compound; space group; theory; electronic contribution to the relative permittivity at the HSE06 level; observed
rhombohedral DyAlCO; R-3m; HSE06, on the structure from r2SCAN+rVV10; 7.08; -
tetragonal Zn2GeS4; I-42m; HSE06, on the structure from B3LYP; 5.04; -
CsZnBr3; Pnma; HSE06, on the structure from r2SCAN+rVV10; 3.07; -
brownmillerite Sr2In2O5; Ima2; HSE06, on the structure from r2SCAN; 3.62; -
rhombohedral TiNb3O6; R-3; HSE06, on the structure from r2SCAN; 7.61; -
tetragonal NaAlTe2; I4/mcm; HSE06, on the structure from r2SCAN+rVV10; 6.65; -
ScGa3N4; Cm; HSE06, on the structure from r2SCAN; 5.41; -
tetragonal silver aluminum ditelluride; I-42d; HSE06, on the structure from r2SCAN+rVV10; 7.19; -
orthorhombic silicon(IV) oxide; P212121; HSE06, on the structure from r2SCAN; 2.11; SiO2 (phase not stated): electronic permittivity = 2.37
monoclinic Tl3ScSe3; P21/m; HSE06, on the structure from r2SCAN+rVV10; 8.81; -
α-SnS; Pnma; HSE06, on the structure from optB88-vdW; 11.83; electronic permittivity = 19 (single crystal, along b, 300 K, oscillator fit to polarised far-infrared reflectivity)
Sr6CaSn(BO3)6; R-3; HSE06, on the structure from r2SCANh; 2.91; -
monoclinic hafnium trisulphide; P21/m; HSE06, on the structure from r2SCAN+rVV10; 6.36; -
trigonal SrAs2O6; P-31m; HSE06, on the structure from r2SCAN; 3.16; -
trigonal Sc2In4O9; P-3c1; HSE06, on the structure from r2SCANh; 4.05; -
orthorhombic Sr5W3O14; Aea2; HSE06, on the structure from r2SCAN; 3.88; -
orthorhombic Na2PdS2; Cmc21; HSE06, on the structure from r2SCAN+rVV10; 5.63; -
scheelite-type CaZnF4; -; HSE06, on the structure from r2SCAN+rVV10; 2.19; -
monoclinic Pb3CdNb2O9; Cm; HSE06, on the structure from r2SCAN; 5.17; -
rhombohedral ZnAlAsS; R3m; HSE06, on the structure from r2SCAN+rVV10; 6.54; -
NaY2F7; R-3m; HSE06, on the structure from r2SCAN; 2.12; -
monoclinic tantalum oxide nitride; C2/m; HSE06, on the structure from r2SCAN; 6.14; -
AsPO5; P212121; HSE06, on the structure from r2SCAN+rVV10; 2.97; -
orthorhombic CdSiAsP; I212121; HSE06, on the structure from r2SCAN+rVV10; 9.71; -